First-principles data

With PBEsol, we obtain for Si3Ge2Sn in #156 (+1% biaxial strain parallel to (0001), zero out-of-plane strain) an E(ε) − E(0) of 2.400 meV per atom and a mean in-plane stress σ∥ (positive = tensile) of 1.720 GPa.
Calculations on Fe2Co2N in P4/mmm (-3.6% biaxial strain in the (001) plane, other dimensions held) with PET-OMat-S (machine-learned potential) yield an E(ε) − E(0) of 36.81 meV per atom and a mean in-plane stress σ∥ (positive = tensile) of -15.28 GPa.
Calculations on Ag in #225 with PBE yield a c44 of 41.25 GPa. Experimentally, Ag (Fm-3m) has a C44 of 46.12 GPa (300 K, adiabatic).
Calculations on W2Mo2SSe7 in #6 with LDA yield a calculated bandgap energy of 0.82 eV.
With PET-MAD-S 1.6 (machine-learned potential), we obtain for YCoGa5 in #123 (pressure: 1.5 GPa) a volume per atom of 16.6 Å³/atom.
With PET-OMat-S (machine-learned potential), we obtain for TaN in #189 a volume per atom of 11.6 Å³/atom. Experimentally, it has a volume of 11.34 Å³/atom (diffraction).
With PBE, we obtain for HfNbTi2Si4 in #25 (pressure: 6 GPa) a longest Ti–neighbour distance in the first coordination sphere of 2.925 Å and a ΔV/V of -4.264 %.
Calculations on a two-dimensional structure of CoCl2 with HSE03 yield a largest on-site spin moment of 2.648 μ_B.